First-principles data

BaSr2Sn3O9 (space group P4/mmm, #123); r²SCAN; density ρ: 6.577 g cm⁻³; avg. NN distance rNN: 2.207 Å; a-axis lattice constant: 4.090 Å; c: 12.27 Å; mean bond length between the Sn site and its 6 nearest neighbours: 2.045 Å
ordered K0.5Li0.5BiO3 (space group R32, #155); GGA-PBEsol (remark: without LO-TO splitting); highest-frequency Γ mode without LO–TO splitting: 642 cm-1
α-zirconium; DFT-LDA; volume per atom: 21.9 A^3/atom [expt.: volume = 23.28 Å³/atom (diffraction)]
In3PAsSb (space group Cm), +1.5% biaxial strain in the (001) plane; GGA-PBE; volume per atom: 31.1 A^3/atom
LiScSTe (space group Pmm2, #25), -3% biaxial strain in the (001) plane; GGA-PBEsol; a-axis lattice constant: 4.049 Å; b: 4.818 Å; c: 4.302 Å; density ρ: 4.186 g cm⁻³; avg. NN distance rNN: 2.463 Å; shortest S–neighbor distance in the first coordination shell: 2.390 Å
sodalite-type Ca4Al6O12S (space group I-43m, #217); GGA-PBE; volume per atom: 16.4 A^3/atom
Fe2Co3Ni3 (space group P4mm, #99); GGA-PBEsol; a-axis lattice constant: 3.485 Å; c: 6.954 Å; density ρ: 9.136 g cm⁻³; avg. NN distance rNN: 2.452 Å; shortest Ni–neighbor distance in the first coordination shell: 2.458 Å; longest center-to-vertex distance in the Ni coordination polyhedron: 2.483 Å
Ru2Co (space group P-3m1), on the lattice of Ru2Pt; r²SCAN; total magnetic moment per atom: 0.62 μB per atom
rutile vanadium dioxide (space group P42/mnm, #136); GGA-PBE; min. optical phonon freq. at Γ (imag. as negative): -265.9 cm-1
SnGe2Si2 (space group Cm), -2% biaxial strain in the (100) plane; GGA-PBEsol; volume per atom: 23.1 A^3/atom
K5Sr2Sb3 (space group I4/mmm, #139); DFT-LDA; CBM effective mass: 0.16 m0
MnFe2Ni9 (space group Cmmm, #65), -1.5% biaxial strain in the (100) plane; LAK; DOS within ~0.4 eV of EF: 0.417 states/eV per atom; spin polarization ratio near the Fermi energy: -36.91 %; maximum local spin moment: 3.593 Bohr magnetons
NaTiS2 (space group R-3m); DFT-LDA; volume per atom: 16.9 A^3/atom [expt.: volume = 17.87 Å³/atom (diffraction)]
ilmenite zinc metastannate, +1% biaxial strain in the (10-10) plane; SevenNet-l3i5+D3(BJ) (machine-learned potential); E_strained − E_unstrained: 1.526 meV per atom; average in-plane normal stress (+ tensile, − compressive): 2.042 GPa
Fe3Co2Ni (space group Cmmm, #65); EAM (force field); volume per atom: 11.4 A^3/atom
FeNiBP (space group Pm, #6), at 4 GPa; DFT-LDA; volume per atom: 9.1 A^3/atom
AgNaNiF4 (space group I4mm); GGA-PBEsol; maximum local spin moment: 1.702 Bohr magnetons
tetragonal BaTiO3 (space group P4mm); DFT-LDA; formation energy: -3.76 eV per atom [expt.: formation enthalpy = -1653 kJ/mol (298 K)]
ordered Ga0.75Al0.25N (space group Pm, #6), -1% biaxial strain in the (001) plane; HSE06@PBE; calculated min. direct gap: 3.834 eV [expt.: Ga0.75Al0.25N (alloy, P63mc): band gap = 3.95 eV (film, 106 nm, 300 K, spectroscopic ellipsometry)]
cadmium(II) oxide, two-dimensional crystal, -2.4% biaxial strain in its plane; DFT-LDA (remark: doubtful); E_strained − E_unstrained: 16.83 meV per atom; average in-plane stress σ2D (+ tensile, − compressive): -2.186 N/m
willemite-II silicon nitride, -1.5% biaxial strain in the (110) plane; PET-OMAD-S+D3(BJ) (machine-learned potential); volume per atom: 9.3 A^3/atom [expt.: unstrained Si3N4 (P63/m): volume = 10.40 Å³/atom (295 K, diffraction)]
cesium hexaiodostannate double perovskite, +2% uniaxial strain along [001]; PET-OMAD-S+D3(BJ) (machine-learned potential) (remark: without LO-TO splitting); highest-frequency Γ mode without LO–TO splitting: 168 cm-1
TiMoS2Se2 (space group P3m1, #156), +1.5% uniaxial strain along [11-20]; PBE+D3(BJ); E_strained − E_unstrained: 1.842 meV per atom; σ (uniaxial, tension positive): 2.153 GPa
As4SeO (space group Pc), at 3 GPa; r2SCAN+D3(BJ); volume per atom: 18.9 A^3/atom
Ag4CuPdIn2 (space group Pmm2, #25); GGA-PBE; formation energy: -0.09 eV per atom
AlB2As3 (space group R32); GGA-PBE; density ρ: 3.660 g cm⁻³; avg. NN distance rNN: 2.048 Å; a-axis lattice constant: 6.115 Å; c: 22.98 Å; mean first-shell distance ⟨R⟩ for the As site: 2.015 Å
Tl4O3, two-dimensional crystal, -2% biaxial strain in its plane; GGA-PBEsol; avg. NN distance rNN: 2.357 Å; z_max − z_min of the atomic positions: 7.577 Å; shortest O–neighbor distance in the first coordination shell: 2.260 Å; longest center-to-vertex distance in the O coordination polyhedron: 2.767 Å
LaYAl2O6 (space group R32, #155), +1% biaxial strain in the (0001) plane; GGA-PBE; CBM effective mass: 1.39 m0
ordered In0.25Ga0.75Sb0.75As0.25 (space group P3m1, #156); PET-OMat-S (machine-learned potential); formation energy: -0.13 eV per atom
L12 NiPt3 (space group Pm-3m); GGA-PBE (remark: not the ground state); bulk modulus K: 233 GPa
MgInAlO4 (space group R3m), at 3 GPa; RPBE; calculated min. direct gap: 3.066 eV
ordered Sc0.5Al0.5N (space group Pna21, #33), -1.5% biaxial strain in the (100) plane; GGA-PBEsol; a-axis lattice constant: 5.910 Å; b: 6.747 Å; density ρ: 3.530 g cm⁻³; avg. NN distance rNN: 1.924 Å; shortest N–neighbor distance in the first coordination shell: 1.865 Å; longest center-to-vertex distance in the N coordination polyhedron: 2.166 Å